DFT results

Q: What does HSE06 give for the thallium mercury sulfide Tl$_2$Hg$_3$S$_4$ (space group C2/c, #15)?
A: The calculated E$_g$^dir is 1.91 eV.

Task: estimate the HSE06+D3 result for the lithium bismuth sulfide LiBiS$_2$ (space group R$\bar{3}$m, #166).
Answer: calculated E$_g$^dir 1.88 eV, mass density 5.83 g/cc and energy above the lowest-energy combination of other phases -5 meV per atom

Task: estimate the r²SCAN result for GaNbMoO7 (space group R3m).
Answer: V/N 20.3 Å³ per atom

Task: estimate the r²SCAN+rVV10 result for MgGaAlH8 (space group P2).
Answer: magnetic moment per atom 0.00 μ_B/atom

Q: What does r²SCAN+rVV10 give for TaNb$_4$MoSn$_2$ intermetallic (space group P$\bar{4}$m2, #115)?
A: The magnetic moment per atom is 0.00 μ_B/atom.

Q: What does HSE06 give for the potassium sodium telluride KNaTe (space group P6$_3$/mmc, #194)?
A: The calculated E$_g$^dir is 2.45 eV.

Task: estimate the r²SCAN result for ZrZn2Al2 (space group Cmmm).
Answer: calculated bandgap energy 0.00 eV

Q: What does PBE give for the potassium lithium zirconium fluoride KLiZrF$_6$ (space group P$\bar{3}$1c, #163)?
A: The V/N is 16.9 Å³ per atom.

Q: What does r²SCAN+rVV10 give for the barium cadmium phosphide BaCd$_2$P$_2$ (space group P$\bar{3}$m1, #164)?
A: The heat of formation is -0.76 eV/atom.

Q: What does DD-r²SCANH with spin-orbit coupling give for the barium strontium chloride Ba$_2$SrCl$_6$ (space group P$\bar{6}$, #174)?
A: The calculated bandgap energy is 7.50 eV.

Q: What does r²SCAN give for MgFeSiO$_4$ (space group Imma, #74) (element: Fe)?
A: The maximum isomer shift difference Δδ between ⁵⁷Fe sites is 0.00 mm/s and the ΔE$_Q$(⁵⁷Fe) is 2.55 mm/s.

Task: estimate the the Bethe-Salpeter equation (on r²SCAN's bands, from HSE06's gap) result for beryllium sulphate (space group P3$_1$21, #152) (gap: HSE06).
Answer: first bright exciton energy (based on the HSE06 gap) 7.90 eV

Task: estimate the PBE result for K3BP2 (space group C2/c).
Answer: magnetic moment per atom 0.00 μ_B/atom

Task: estimate the HSE06 result for the cesium strontium rhenium oxide CsSr$_2$ReO$_6$ (space group P2$_1$/m, #11).
Answer: calculated E$_g$^dir 3.19 eV

As measured, GdMnO3 (Pnma) has a volume of 11.59 Å³/atom (diffraction).
Task: estimate the r²SCAN+U result for orthorhombic gadolinium manganite.
Answer: V/N 11.7 Å³ per atom

In the lab, AgF2 (orthorhombic, Pbca) shows an ordered moment of 0.66 μB (for Ag, 4.2 K).
Task: estimate the r²SCAN result for silver difluoride (space group Cmce, #64).
Answer: max. atomic moment 0.48 Bohr magnetons, μ$_{0M}$ 0.00 T and energy gain of the FM state over the most stable alternative spin configuration -67 meV per magnetic atom

Q: What does a learned potential, on a structure that the potential relaxed and DFT didn't give for the lead bismuth iron sulfide Pb$_4$BiFeS$_7$ (space group C2, #5)?
A: The MLIP-relaxed volume (no DFT relaxation) is 25.05 Å³ per atom, the formation energy from a machine-learning potential on its own relaxed structure without DFT relaxation is -0.394 eV/atom and the ML-potential decomposition energy (negative if stable, structure relaxed by the potential and not by DFT) is 97 meV per atom.

Q: What does a fit to the RPA's screening (on r²SCAN's bands) give for the sodium lithium aluminum hydride Na$_2$LiAlH$_6$ (space group Fm$\bar{3}$m, #225)?
A: The screening parameter is 1.17 Å⁻¹.

Q: What does PBEsol give for KSiBO$_4$ (space group P31c, #159)?
A: The V/N is 11.7 Å³ per atom.

Q: What does r²SCAN+rVV10 give for Ca6PtI10 (space group P-1)?
A: The first-step mass loss due to I release is 6.3 %.

Q: What does a study of an altermagnet's splitting in HSE06 (with r²SCAN's k-mesh correction) give for manganese selenate (space group Cmcm, #63)?
A: The average altermagnetic spin splitting (HSE06) is 0.012 eV.

In the lab, Sr2Fe2O5 (Ima2) shows a band gap of 2.0 eV (film, optical transmission edge).
Task: estimate the r²SCAN+U result for Sr2Fe2O5 (space group Pnma).
Answer: calculated E$_g$^dir 2.28 eV

Task: estimate the r²SCAN result for the hafnium nickel silicide Hf$_4$NiSi$_4$ (space group C2/m, #12).
Answer: magnetic moment per atom 0.00 μ_B/atom

Q: What does r²SCAN give for ScBe2 (space group P6/mmm)?
A: The magnetic moment per atom is 0.00 μ_B/atom.

As measured, Mn2O3 (Pbca) has an ordered moment of 4.2 μB (for Mn, 2 K, neutron powder diffraction).
Task: estimate the r²SCAN+U+rVV10 result for dimanganese trioxide (space group C2/m, #12).
Answer: max. atomic moment 3.22 Bohr magnetons, μ$_{0M}$ 0.00 T and energy gain of the FM state over the most stable alternative spin configuration -14 meV per magnetic atom

Task: estimate the HSE06 result for double perovskite La$_2$MgZrO$_6$.
Answer: calculated bandgap energy 5.94 eV

Q: What does DD-r²SCANH with spin-orbit coupling give for PbFCl-type barium fluoride chloride?
A: The offset of the lowest direct gap above the band gap computed with DD-r²SCANH is 0.00 eV.

Q: What does HSE06 give for Tl2HgO2 (space group C2/m)?
A: The calculated E$_g$^dir is 2.15 eV.

When BaMg2Sb2 (P-3m1) is measured, the volume is 31.92 Å³/atom (diffraction).
Task: estimate the r²SCAN result for the barium magnesium antimonide BaMg$_2$Sb$_2$ (space group I4/mmm, #139).
Answer: V/N 31.0 Å³ per atom

Q: What does HSE06 give for TlFeF6 (space group R-3)?
A: The magnetic moment per atom is 0.00 μ_B/atom.

Q: What does r²SCAN+U+rVV10 give for the molybdenum rhenium chloride MoReCl$_7$ (space group P2$_1$/c, #14)?
A: The heat of formation is -1.00 eV/atom.

Q: What does HSE06 give for the silver lanthanum copper selenide AgLa$_2$CuSe$_4$ (space group P2$_1$, #4)?
A: The calculated bandgap energy is 1.67 eV.